Simulation summary

When Sn2GeSi5 (P3m1) is calculated with DFT (PBEsol), the volume is 23.6 Å^3/atom.

We ran DFT (PBEsol) on hexagonal GaInO3 (+3% strain applied along the [0001] axis) (remark: without LO-TO splitting) and found that its highest-frequency Γ mode without LO–TO splitting is 611 cm-1.

We ran PBE+D3(BJ) on high quartz (O2Si) ((0001) in-plane biaxial strain of -1%) and found that its m_e* is 1.18 m_e. When O2Si (amorphous) is measured, the electron mass is 0.5 m_e (film, tunnelling effective mass, thermally grown thin oxide, Fowler-Nordheim tunnelling).

We ran HSE06@PBE on BaO6PbZr2 (Cm) ((100) in-plane biaxial strain of -1.5%) and found that its theoretical minimum direct band gap is 5.354 eV.

When VNb2CN2 (P-3m1) is calculated with DFT (PBE), the volume is 10.3 Å^3/atom.

When AgAlO8Te2 (P2/c) is calculated with PET-MAD-S 1.6 (machine-learned potential), the volume is 11.7 Å^3/atom.

When CuAu-ordered Ga2SbAs (P-4m2) (+1.6% biaxial strain in the (100) plane) is calculated with AM05, the ΔE vs. the undeformed cell is 4.751 meV/atom and the average of the two in-plane principal stresses (tension taken as positive) is 1.887 GPa.

When HfZr2TiO8 (Pm) (-1% uniaxial strain along [001]) is calculated with PET-MAD-S 1.6 (machine-learned potential), the volume is 19.8 Å^3/atom.

We ran PBE+rVV10L on Sr2NbAgO6 (Fm-3m) (remark: doubtful: it includes the strain energy of another functional's geometry) and found that its formation energy is -2.13 eV/atom.

We ran rev-vdW-DF2 on C2PbSi2Sn (P3m1) (-2.4% strain applied along the [0001] axis) and found that its average transverse strain is 0.110 %.

When As2OSr4 (I4/mmm) (+1.5% strain applied along the [110] axis) is calculated with PET-OMAD-S (machine-learned potential), the volume is 26.9 Å^3/atom.

When Fe2Ni2PdPt3 (Cmmm) is calculated with SevenNet-0 (machine-learned potential), the lowest q = 0 optical phonon frequency ν_opt (minus sign if imaginary) is 43.50 cm-1.

We ran MACE-MPA-0 (machine-learned potential) on AlCCrNb (P6_3mc) (remark: without LO-TO splitting) and found that its highest-frequency Γ mode without LO–TO splitting is 539 cm-1.

When tetragonal Cl6K2Sn (-1.5% strain applied along the [001] axis) is calculated with PET-MAD-S 1.6 (machine-learned potential), the volume is 27.9 Å^3/atom. Measurements on unstrained Cl6K2Sn (P4/mnc) find a volume of 27.61 Å³/atom (diffraction).

We ran DFT (PBE) on AlBiMn4Pd2 (Cm) (remark: not the ground state) and found that its net spin moment is 1.73 μB/atom.

When Al2Ni (P-3m1) (-0.8% strain applied along the [0001] axis) is calculated with r2SCAN meta-GGA, the theoretical bandgap energy is 0.00 eV.